DFT results

1. Rb2In2(Te4O10)(TeO3)2 [P-1, No. 2]: BEEF-vdW calculated electronic band gap 3.10 eV
2. Cs2HgSn3Se8 [P212121, No. 19]: HSE heat of formation -0.70 eV atom⁻¹
3. Ca3WO6 [P21/c]: HSE calculated electronic band gap 4.75 eV; vs experiment: band gap 3.6 eV (powder, diffuse reflectance)
4. Pb3O4 [P42/mbc]: vdW-DF2 heat of formation -1.23 eV atom⁻¹; vs experiment: formation enthalpy -718 kJ/mol (298 K)
5. calcite (calcium carbonate): SCAN heat of formation -2.47 eV atom⁻¹; vs experiment: formation enthalpy -1206.9 kJ/mol (calcite)
6. pyrite-type manganese ditelluride: PBE0 calculated smallest valence-to-conduction band separation at the same k-point 1.56 eV
7. bismuth oxyselenide [I4/mmm, No. 139]: GGA-PBEsol heat of formation -1.03 eV atom⁻¹; vs experiment: formation enthalpy -438 kJ/mol (give or take 0.035, at 298 K, from decomposition pressures)
8. paramelaconite (Cu4O3): rev-vdW-DF2 (remark: in its own antiferromagnetic order) magnetic moment 0.00 μ_B/atom
9. PbFeO(BO3) [Pnma, No. 62]: rVV10 (remark: in its own antiferromagnetic order) magnetic moment 0.00 μ_B/atom
10. Magnéli phase V5O9: r2SCAN+D4 a-axis lattice constant 5.470 angstrom, cell length b 6.966 angstrom, lattice parameter c 8.345 angstrom, unit-cell parameter α 69.42 degrees, ∠(a, c) 74.99 degrees, unit-cell parameter γ 70.62 degrees; vs experiment: a = 5.467, b = 7.007 Å (X-ray diffraction, on the paper's own axes)
11. monoclinic MoO2 [P21/c]: BLYP atomic volume 11.5 Å^3/atom; vs experiment: volume 10.96 Å³/atom (diffraction)
12. LiBaB9O15 [R-3c, No. 167]: GGA-PBEsol heat of formation -2.59 eV atom⁻¹
13. Pd2MnSn [Fm-3m]: HSEsol atomic volume 16.0 Å^3/atom; vs experiment: volume 16.25 Å³/atom (diffraction)
14. rock-salt RbF [Fm-3m]: HSE06+D3 atomic volume 21.7 Å^3/atom; vs experiment: volume 22.43 Å³/atom (diffraction)
15. B2 ZrCo [Pm-3m]: MS2 atomic volume 16.3 Å^3/atom; vs experiment: volume 16.09 Å³/atom (diffraction)
16. Ba2BiInS5 [Cmc21, No. 36]: vdW-DF2 a-axis lattice constant 4.300 angstrom, cell length b 19.077 angstrom, lattice parameter c 13.175 angstrom; vs experiment: a = 4.253, b = 18.252, c = 12.685 Å (293 K, diffraction, on the paper's own axes)